CdZnSSe (Pmm2)
functional: Stillinger-Weber (force field)
bulk modulus B0: 69 GPa

CaCd2P2 (P-3m1), -1.6% uniaxial strain along [11-20]
functional: MACE-MPA-0 (machine-learned potential)
strain energy per atom: 1.579 meV atom⁻¹
applied uniaxial stress (σ > 0 for tension): -1.381 GPa

ZrSi5Ge6 (C2)
functional: GGA-PBE
volume: 23.5 Å^3/atom

wurtzite MgO, +2% biaxial strain in the (11-20) plane
functional: GGA-PBEsol
remark: without LO-TO splitting
highest Γ-point phonon frequency: 518 1/cm
lab value: unstrained MgO (rocksalt, Fm-3m): highest zone-centre phonon = 396 cm⁻¹ (single crystal, 300 K, infrared spectroscopic ellipsometry)

Mg₃Cu₃As₄ (P4̄3m), +1% biaxial strain in the (001) plane
functional: revPBE+D3(BJ)
computed bandgap: 0.00 eV

Ag2Ga2SeS3 (P1), P1 order with 50% unlike pairs
functional: MACE-MPA-0 (machine-learned potential)
enthalpy of formation: -0.36 eV atom⁻¹

TiSiO4 (F-43m)
functional: GGA-PBE
conduction-band effective mass: 3.67 m_0

Zr₂PtNiSi₂ (P2₁/m)
functional: GGA-PBEsol
calculated density: 8.880 g/cm^3
average nearest-neighbour interatomic distance: 2.499 Å
lattice parameter a: 6.508 Å
b lattice parameter: 3.837 Å
unit cell dimension c: 7.375 Å
cell angle beta (conventional cell): 90.79 °